RuMoCN in P-6m2, #187, at 4 GPa by MACE-MPA-0 (machine-learned potential) → atomic volume 9.9 Å^3/atom
AgScSe₂ in I4₁/amd, #141, +2% uniaxial strain along [110] by MACE-MPA-0 (machine-learned potential) → atomic volume 22.8 Å^3/atom
K₃Ta₂NbSe₉ in P4/mmm, #123 by MACE-MPA-0 (machine-learned potential) → atomic volume 26.9 Å^3/atom
InGa₅P₃As₃ in Pm, #6, -1.5% uniaxial strain along [100] by DFT-PBEsol → atomic volume 22.0 Å^3/atom
SnPbSi in Cm by DFT-PBE → atomic volume 32.4 Å^3/atom
MgLa₂O₄ in I4/mmm, #139, +2.4% uniaxial strain along [110] by SevenNet-0 (machine-learned potential) → atomic volume 14.0 Å^3/atom
B1 AlN, -1% uniaxial strain along [111] by PBEsol+D3 → atomic volume 8.2 Å^3/atom [experimental value: unstrained AlN (P63mc): volume 10.43 Å³/atom (diffraction)]
CoZnOTe in P3m1, #156 by CHGNet 0.3.0 (machine-learned potential) → atomic volume 18.5 Å^3/atom